Computed values

- orthorhombic Al2O3 (aluminum(III) oxide) [Cmc21, no. 36]: HSE06 theoretical band gap 6.00 eV; vs measured: Al2O3 (R-3c): band gap 8.8 eV
- monoclinic In5GaP6 [Pm, no. 6], -1.5% uniaxial strain along [010]: HSE06@PBE theoretical band gap 1.48 eV
- rhombohedral AlB3N2P2 [R3m, no. 160]: B3LYP theoretical band gap 2.34 eV
- tetragonal V2O2Te [I41md, no. 109]: SCAN theoretical band gap 0.00 eV